According to SevenNet-0 (machine-learned potential), Cu3OPSe3 [No. 8] has a bulk modulus of 38 GPa.
At the PBEsol level, Mg2Ni2Al [Immm] shows a N(E) within ~0.2 eV of E_F of 0.443 states/eV per atom.
At the WC level, F3GaH3N [No. 39] (biaxial ε_∥ = +0.75%, (010) plane) shows an effective mass of electrons of 0.56 mₑ.
According to MS0, TaV3Pd4 [Pmm2] has a V/N of 14.5 Å³ per atom.
At the r²SCAN+D3(BJ)-ATM level, C2N2O6S2 [C2/c] (at 6 GPa) (remark: doubtful) shows a directionally averaged hole effective mass (harmonic mean) of 4.658 mₑ.
According to MVS, C40 VSi2 [P6222] (+1% uniaxial strain along [0001]) has a N(E) within ~0.2 eV of E_F of 0.515 states/eV per atom.
Experimentally, unstrained HfO2 (tetragonal, P42/nmc) has a density of 10.01 g/cm³ (theoretical density). At the HSE06 level, HfO2 [No. 60] (-0.75% [001] uniaxial strain) shows a lattice parameter a of 4.895 Å, a unit-cell parameter b of 5.714 Å, a unit-cell edge length c of 5.167 Å, a crystallographic density D_x of 9.675 g/cm^3, an average nearest-neighbor distance of 2.029 Å and a smallest first-neighbour distance of hafnium of 2.029 Å.
As measured, AgSbTe2 (P4/mmm) has a volume of 27.91 Å³/atom (293 K, diffraction). At the HSE06 level, AgSbTe2 [No. 38] shows a V/N of 27.9 Å³ per atom.
According to PBEsol, CaGeHg [No. 194] has a N(E) within ~0.2 eV of E_F of 0.157 states/eV per atom.
At the r²SCAN level, CNb2Si [No. 194] (biaxial ε_∥ = -1%, (0001) plane) shows a strain along the (0001) plane normal of 0.990 %.
At the GFN1-xTB (tight binding) level, AgCu8 [P-31m] (+1% uniaxial strain along [1-100]) shows an E_strain of 0.347 meV per atom and a uniaxial stress (tension positive) of 0.580 GPa.
According to SOGGA11, TaWCo3Cu [R3m] has a magnetic moment of 0.07 μB per atom.
According to OFR2, CrO8RbS2 [No. 147] has a V/N of 13.5 Å³ per atom.
Experimentally, CoCu2O3 (Pmmn) has a = 3.98, b = 9.409, c = 3.198 Å (diffraction, on the paper's own axes). At the r²SCAN level, CoCu2O3 [No. 59] shows a lattice parameter a of 3.904 Å, a unit-cell parameter b of 9.646 Å, a unit-cell edge length c of 3.242 Å, a crystallographic density D_x of 6.367 g/cm^3 and an average nearest-neighbor distance of 1.952 Å.
According to LDA, O8Pb3Sb2 [No. 12] has a calculated minimum direct energy gap of 2.137 eV.
According to r²SCAN-L, AlN2Ti [No. 8] has a N(E) within ~0.4 eV of E_F of 0.323 states/eV per atom.